{"compound": "Na3Ba2VO6", "space_group": "Fddd", "method": "r²SCAN", "maximum spin magnetic moment on a single atom [Bohr magnetons]": 0.000}
{"compound": "Tl2MnF6", "space_group": "P42/mnm", "method": "r²SCAN", "maximum spin magnetic moment on a single atom [Bohr magnetons]": 4.250}
{"compound": "Cr7SbO12", "space_group": "Cm", "method": "PBE+U", "maximum spin magnetic moment on a single atom [Bohr magnetons]": 3.080}
{"compound": "CdMnTe2", "space_group": "P3m1", "method": "HSE06", "remark": "not the ground state", "maximum spin magnetic moment on a single atom [Bohr magnetons]": 4.527}
{"compound": "Na4Mn4PAs3", "space_group": "P4mm", "system": "under biaxial strain of +1.6% in the (100) plane", "method": "PBEsol", "maximum spin magnetic moment on a single atom [Bohr magnetons]": 3.323, "energy relative to the unstrained structure [meV/atom]": 2.664, "avg. in-plane stress (+ = tension) [GPa]": 1.482}
{"compound": "FeNi2O3", "space_group": "P-3m1", "method": "PBE", "maximum spin magnetic moment on a single atom [Bohr magnetons]": 3.723}
{"compound": "cobalt fluoride", "space_group": "P42/mnm", "system": "+6.75% [100]/[001] shear strain", "method": "WC", "maximum spin magnetic moment on a single atom [Bohr magnetons]": 2.685, "measured": "unstrained CoF2 (rutile, P42/mnm): ordered moment = 2.57 μB (powder, for Co, neutron diffraction)"}
{"compound": "TiCoSi", "space_group": "Pnma", "method": "PBE", "maximum spin magnetic moment on a single atom [Bohr magnetons]": 0.000}